crystal & space group & case & method & result & expt. \\
\hline
KNa2SbO4 & I-42m & - & HSE06 & theoretical smallest direct gap 4.494 eV & - \\
Mg2 O8 Pb1 Sn1 Zn2 & C2/m & - & r2SCAN & theoretical smallest direct gap 1.961 eV & - \\
ordered Hg$_{0.25}$Mg$_{0.75}$Se$_{0.75}$Te$_{0.25}$ & P3m1 & - & B3LYP+SOC & theoretical smallest direct gap 1.196 eV & - \\
Be1 Hg3 Se2 Te2 & Pmm2 & - & HSE06 & theoretical smallest direct gap 0.302 eV & - \\
Hf1 O2 & P4$_2$/nmc & at 2.5 GPa & r2SCAN & theoretical smallest direct gap 5.382 eV & Hf1 O2 (monoclinic, P21/c) at ambient pressure: smallest direct gap = 5.61 eV (powder, 300 K, diffuse reflectance) \\
Sr2PtH4 & I4/mmm & -1% biaxial strain in the (001) plane & HSE06 & theoretical smallest direct gap 1.806 eV; E(ε) − E(0) 0.881 meV/atom; average in-plane stress (σ$_{xx}$ + σ$_{yy}$)/2 (tensile > 0) -0.971 GPa & - \\
Ge1 O8 Zr3 & P$\bar{4}$3m & - & GW (G₀W₀@LDA) & theoretical smallest direct gap 5.782 eV & - \\
Ca1 Ge1 Mg1 & Pnma & on the lattice of CaMgSi & r2SCAN & theoretical smallest direct gap 0.235 eV & - \\
Ga1 P1 & P4$_2$/mnm & - & SCAN0 & theoretical smallest direct gap 2.929 eV & Ga1 P1 (F-43m): smallest direct gap = 2.88 eV (0 K, optical absorption) \\
ordered Ga$_{0.2}$Al$_{0.8}$P$_{0.4}$As$_{0.6}$ & Imm2 & - & r2SCAN & theoretical smallest direct gap 1.867 eV & - \\
Cs2Ta2TeSSe4 & P1 & - & HSE06 & theoretical smallest direct gap 0.557 eV; reciprocal of the direction-averaged inverse hole effective mass 0.852 m0 & - \\
Ag1 Rh1 Se2 & R3m & - & rSCAN & theoretical smallest direct gap 0.659 eV & - \\
Al1 Cs1 Te2 & I4/mcm & - & GW (G₀W₀@r²SCAN) & theoretical smallest direct gap 3.583 eV & - \\
Cd2HgZn3O6 & P3m1 & - & HSE06 & theoretical smallest direct gap 0.564 eV; reciprocal of the direction-averaged inverse hole effective mass 0.747 m0 & - \\
Ba1 Cd3 Se4 & P6$_3$/mmc & - & PBE0 & theoretical smallest direct gap 2.079 eV & - \\
Ag1 Cs1 F6 Hf1 & P312 & - & r2SCAN & theoretical smallest direct gap 3.902 eV & - \\
F6 In1 Na1 Rb2 & I4/m & +3.6% biaxial strain in the (110) plane & HSE06 & theoretical smallest direct gap 7.569 eV & - \\
BaS3 & Aea2 & - & HSE06 & theoretical smallest direct gap 2.191 eV & BaS3 (P-421m): optical gap = 2.6 eV (give or take 0.1, at room temperature, from a Tauc plot of transmittance, on a polycrystalline film) \\
wurtz-stannite Cu$_2$CdSiSe$_4$ & - & +2% uniaxial strain along [010] & M08-SO & theoretical smallest direct gap 3.699 eV & - \\
Ca1 Se2 & C2/m & - & HSE03 & theoretical smallest direct gap 0.726 eV & - \\
ClI & P21/c & - & B1WC & theoretical smallest direct gap 2.147 eV & - \\
Al1 Ga2 O7 Sb1 & Cm & - & WC & theoretical smallest direct gap 2.022 eV & - \\
ilmenite-type ZnGeO$_3$ & R$\bar{3}$ & +2.4% biaxial strain in the (0001) plane & r2SCAN & theoretical smallest direct gap 2.987 eV & - \\
PtS-type PtO & - & - & HSE06 & theoretical smallest direct gap 0.973 eV & - \\